DFT results

Crystal, Symmetry, Case, Functional, Remark, Theoretical bandgap [eV], experiment
cesium sodium indium iodide Cs₂NaInI₄, P2/m, "+3% biaxial strain in (001), no Poisson relaxation", HSE06, -, 3.5, -
In₂AlGaP₂Sb₂, Pm, -, HSE06, -, 0.7, -
ordered ZnS₀.₂₅Se₀.₇₅, I4̄2m, -, PBEsol, -, 1.4, -
mercuric telluride, F4̄3m, -, B3PW91, "doubtful: the run may have ended in a false, metastable or unconverged electronic or spin state", 0.4, "band gap = 0 eV (a semimetal, at an unstated temperature)"
MgCdHgZnTe₄, Pm, -, HSE06, -, 1.5, -
magnesium zinc sulfide MgZn₂S₃, P3m1, -, HSE06, -, 3.5, -
SrCaPb₂TeS₃, Pm, -, LC-ωPBE, -, 6.5, -
WRh, Pmma, "+2.4% biaxial strain in the (010) plane, other dimensions held", MN15-L, -, 0.0, "unstrained WRh (phase not stated): band gap = 0 eV (a metal, no gap)"